When Hf2ScN in P6_3/mmc, no. 194 ([11-20] axis strained by +2.4%, remaining dimensions unchanged) is calculated with PBEsol (remark: without LO-TO splitting), the ω_max(Γ) is 497 cm-1.
When CaMnBr5Cl in P1, no. 1 is calculated with rVV10 (remark: without LO-TO splitting), the ω_max(Γ) is 292 cm-1.
When In3Al4P4Sb3 in R3m, no. 160 is calculated with HSE06, the heat of formation is -0.31 eV per atom.
When monoclinic VBiO4 in C2/c, no. 15 is calculated with PBEsol, the minimum optical phonon frequency ω_min at the Γ point (imaginary modes negative) is 69.74 cm-1.
We ran PBEsol on BaSnS2 in P2_1/m, no. 11 and found that its mean atomic volume is 28.2 A^3/atom. Experiment gives BaSnS2 (P21/c) a volume of 28.57 Å³/atom (diffraction).
We ran r2SCAN on Nb5Cr in Cmmm (at 20 GPa) and found that its minimum optical phonon frequency ω_min at the Γ point (imaginary modes negative) is 132.5 cm-1.
When LaSc2LuO6 in P3m1, no. 156 is calculated with r2SCAN+D3(BJ), the minimum optical phonon frequency ω_min at the Γ point (imaginary modes negative) is 70.92 cm-1, the average ε_∞ is 4.591, the directionally averaged long-wavelength refractive index is 2.143 and the birefringence n_∥ − n_⊥ relative to the optic axis is -0.056.
When scheelite-type zirconium germanate (biaxially strained by -1.6% in the (100) plane) is calculated with PBEsol, the mean atomic volume is 10.2 A^3/atom. Experimentally, unstrained ZrGeO4 (I41/a) has a volume of 10.41 Å³/atom (diffraction).
We ran AM05+U+SOC on CaCoS2O8 in C2/m, no. 12 and found that its net spin moment is 0.25 μ_B/atom.
We ran r2SCAN+D3(BJ) on Sb3GaSe2S2Te2 in Cm, no. 8 and found that its mean atomic volume is 27.6 A^3/atom.
When Sr2CoZnO2Se2 in P3m1, no. 156 is calculated with HSE06 (remark: not the ground state), the mean atomic volume is 20.7 A^3/atom.
We ran PBEsol on Cs2SrSn2S4 in C2/m, no. 12 and found that its m_e* is 0.41 m0.
When Ba2SnS4 in P21/m is calculated with PET-OMat-S (machine-learned potential), the highest Gamma-point phonon wavenumber of the calculated cell is 352.3 cm-1.
We ran PBEsol on Ga4BAs5 in I-4m2, no. 119 (remark: without LO-TO splitting) and found that its ω_max(Γ) is 566 cm-1.
We ran PBEsol on antimony sulfide (Sb2S3) in Fdd2, no. 43 and found that its minimum optical phonon frequency ω_min at the Γ point (imaginary modes negative) is -66.31 cm-1.
We ran evGW@r2SCAN on Sr3Ti2ZrO9 in P-3m1, no. 164 (biaxially strained by +2.4% in the (0001) plane) and found that its calculated E_gap is 4.50 eV.